Simulation summary

According to GGA-PBEsol, trigonal NaPtO6I in P312 has a volume of 13.3 Å³/atom.
According to r²SCAN+SOC, Zr2MoCN in C2 has a volume of 13.6 Å³/atom.
At the GGA-PBEsol level, MgB2O4 in C2/c shows a volume of 7.9 Å³/atom.
At the HSE06 level, Sc2TiS4 in Cmmm shows a volume of 19.0 Å³/atom.
According to rVV10, MgS in C2/m has a volume of 23.9 Å³/atom. Measurements on MgS (Fm-3m) find a volume of 17.61 Å³/atom (diffraction).
According to GFN1-xTB (tight binding), trigonal Si3Ge2Sn in P3m1 (-2.4% uniaxial strain parallel to [0001]) has a volume of 23.8 Å³/atom.
According to HSE06+D3(BJ), beta-GaS in P6_3/mmc has a volume of 20.8 Å³/atom. Experiment gives it a volume of 21.57 Å³/atom (diffraction).
At the r²SCAN level, AgP3O6 in P2/m shows a volume of 14.4 Å³/atom.